First-principles data

Q: What does DFT (r2SCAN) give for Y2Ni2Ge (C2/c)?
A: The Vzz at the Ge nucleus is -0.82 ×10²¹ V/m², the quadrupole asymmetry parameter for germanium is 0.57, the Ge quadrupolar coupling magnitude is 3.90 MHz and the highest ν_NQR(Ge) is 0.633 MHz.

Task: estimate the DFT (r2SCAN) result for SrLa2ZnO5 (I4/mcm).
Answer: elastic constant C11 184 GPa, elastic constant C12 76.8 GPa, elastic constant C13 74.6 GPa, elastic constant C33 194 GPa, elastic constant C44 40.7 GPa and elastic constant C66 58.5 GPa

Task: estimate the r2SCAN+U+rVV10 result for KCu2CrCl8 (P-1).
Answer: Cu quadrupolar coupling magnitude 84.0 MHz, highest ν_NQR(Cu) 42.0 MHz, Vzz at the Cr nucleus -0.39 ×10²¹ V/m², quadrupole asymmetry parameter for chromium 0.62, Cr quadrupolar coupling magnitude 1.40 MHz and highest ν_NQR(Cr) 0.744 MHz

Task: estimate the hybrid DFT (HSE06) result for Cs2YScTe4 (P2/m).
Answer: calculated E_gap 1.71 eV

Task: estimate the r2SCAN+rVV10 shifted to the HSE06 gap result for Ca5SnBr12 (C2/m).
Answer: n(589 nm, E ⊥ ab) 1.89, refractive index along the a axis at 589 nm 1.95 and RI at 589 nm (along b) 1.95

Q: What does r2SCAN+U give for KCuFe(PO4)2 (P21/c)?
A: The formation enthalpy is -2.18 eV/atom.

Q: What does DFT (r2SCAN) give for V5Ge3 (I4/mcm)?
A: The V 3d PDOS at EF (states/eV/V atom) is 0.49, the Ge 4s PDOS at EF (states/eV/Ge atom) is 0.004 and the Ge 4p PDOS at EF (states/eV/Ge atom) is 0.044.

Task: estimate the r2SCAN+rVV10 result for RhAu2Bi8 (C2/m).
Answer: product of resistivity and electron mean free path along the least favourable axis 26.9 ×10⁻¹⁶ Ω m²

Q: What does DFT (r2SCAN) give for YHfFe10 (Pmmm)?
A: The electronic DOS at the Fermi energy is 0.53 per eV per atom.

Q: What does DFT (r2SCAN) give for HfSnS4 (C2/m)?
A: The r2SCAN-calculated gap in the absence of spin-orbit effects is 0.40 eV.

Task: estimate the r2SCAN+rVV10 result for Cs3LaSb2Te6 (C2/m).
Answer: average net Bader charge per Cs atom 0.75 e, average net Bader charge per La atom 1.74 e, average net Bader charge per Sb atom 0.75 e and average net Bader charge per Te atom -0.91 e

Q: What does r2SCAN+rVV10 give for C6H10Cl6N4Sn (P21/c)?
A: The mean atomic volume is 13.3 A^3/atom.
When C6H10Cl6N4Sn (P21/c) is measured, the volume is 13.70 Å³/atom (223 K, diffraction).

Q: What does r2SCAN+rVV10 give for Ba4BiP (P4/mmm)?
A: The density of states at the Fermi level with spin-orbit coupling is 0.49 per eV per atom.

Q: What does hybrid DFT (HSE06) give for La2Be2SiO7 (P-421m)?
A: The calculated E_gap is 6.57 eV.

Q: What does DFT (r2SCAN) give for AgCrZrSe4 (Imma)?
A: The bulk elastic modulus is 68 GPa.

Task: estimate the DFT (r2SCAN) result for PuBrF (P4/nmm).
Answer: formation enthalpy -2.81 eV/atom

Q: What does DFT (r2SCAN) give for Ir5Ga6 (Immm)?
A: The elastic constant C11 is 334 GPa, the elastic constant C12 is 146 GPa, the elastic constant C13 is 143 GPa, the elastic constant C22 is 360 GPa, the elastic constant C23 is 146 GPa and the elastic constant C33 is 303 GPa.

Task: estimate the DFT (r2SCAN) result for Ac2Ti2O7 (Cmc21).
Answer: hull distance 0.0 meV/atom, cohesive energy 6.94 eV/atom, density 7.51 g/cc and ΔHf (incl. SOC) -3.635 eV/atom

Q: What does r2SCAN + SOC give for Ca2Al2Se5 (P-3m1)?
A: The r2SCAN-calculated gap including spin-orbit effects is 1.23 eV.

Task: estimate the hybrid DFT (HSE06) result for Ba4TeSe2S (Imma).
Answer: calculated min. direct gap 2.57 eV, calculated band gap including spin-orbit coupling 2.37 eV and calculated lowest direct energy gap with spin–orbit effects 2.37 eV

Task: estimate the r2SCAN+U result for Ca2U2O7 (P-1).
Answer: energy separation to the next valence band of the same spin 0.20 eV and energy offset to the valence-band maximum of the other spin channel 1.26 eV

Q: What does r2SCAN+U give for Sr2TmMoO6 (C2/m)?
A: The mean atomic volume is 13.7 A^3/atom.

Q: What does DFT (r2SCAN) give for Nb4GaAlC2 (P-6m2)?
A: The modulus of rigidity (G) is 117 GPa, the E-modulus is 291 GPa, the transverse contraction ratio is 0.24, the density is 7.05 g/cc, the bulk modulus B is 187 GPa and the elastic anisotropy index Aᵁ is 0.20.

Q: What does DFT (r2SCAN) give for Ac4TiO4Se4 (C2/m)?
A: The mean atomic volume is 24.2 A^3/atom.